Simulation summary

r²SCAN predicts that ZrCuGeAs in P4/nmm has a cell parameter a of 3.710 Å, a length of lattice vector c of 9.688 Å, a mass per unit volume of 7.528 g/cm3, an average nearest-neighbour interatomic distance of 2.609 Å and a mean nearest-neighbour (NN) distance of germanium for a coordination number of 8 of 2.746 Å. As measured, ZrCuGeAs (P4/nmm) has a = 3.716, c = 9.564 Å (single crystal, single-crystal X-ray diffraction).

r²SCAN gives Zr_Al (6-fold site) in delta-Pd2Al3 (with 5.56% zirconium) a cell parameter a of 4.259 Å, a length of lattice vector c of 5.179 Å, an average distance from the dopant site to its 6 nearest neighbors of 2.655 Å and a ΔV_atom/V_atom of 2.337 %.